Q: What does r2SCAN+rVV10 give for the (111) surface of α-AgSbS2 (C2/c)?
A: The surface energy is 0.44 J/m².

Q: What does PBEsol+DMFT at 600 K with a fixed double counting, paramagnetic give for Al4 Fe1 Mn3 (I4/mmm) (double counting: fixed, bands: pbesol, kelvin: 600)?
A: The paramagnet's gap by DMFT is 0.0 eV, the paramagnet's largest lasting local moment along one axis by DMFT is 2.65 μB and the largest instantaneous local moment along one axis by DMFT is 3.01 μB.

Task: estimate the r2SCAN meta-GGA result for Au1 In2(331) surface (Fm-3m).
Answer: work function 4.23 eV

Task: estimate the r2SCAN meta-GGA result for Cu3 Se4 Ti1 (P-43m).
Answer: bulk modulus 32 GPa

Q: What does r2SCAN meta-GGA give for Dy1 Ga4 Ti2 (I4/mmm) (remark: 4f moments left out)?
A: The largest atomic moment is 0.76 μB, the magnetisation is 0.00 T, the size of the spin polarisation at Fermi level is 0.00 % and the lead of parallel spins over the best other order is -13 meV per magnetic atom.

Q: What does r2SCAN meta-GGA give for Ca2 Cl7 Rb3 (I4/mmm)?
A: The formation energy is -2.51 eV per atom.

Task: estimate the r2SCAN+rVV10 result for AlSiO3(OH) phase Egg(10-2) surface.
Answer: surface energy 1.51 J/m²

Task: estimate the HSE06 hybrid DFT result for sinoite (disilicon dinitride oxide).
Answer: calculated least direct gap 6.60 eV

Q: What does r2SCAN+U give for Rb2V3O8 (P4bm)?
A: The bulk modulus is 42 GPa.

Task: estimate the r2SCAN meta-GGA result for copper chromium disulfide (CuCrS2) (R3m).
Answer: net magnetic moment 0.00 μB per atom

Q: What does r2SCAN meta-GGA give for calcium silicon nitride (CaSiN2) (Cmce)?
A: The volume is 12.6 Å³ per atom.
As measured, CaSiN2 (Pbca) has a volume of 12.11 Å³/atom (150 K, diffraction).

Q: What does r2SCAN meta-GGA give for Mn1 Sb2 Ti4 (I4/mcm)?
A: The shear modulus is 59 GPa and the Young's modulus is 143 GPa.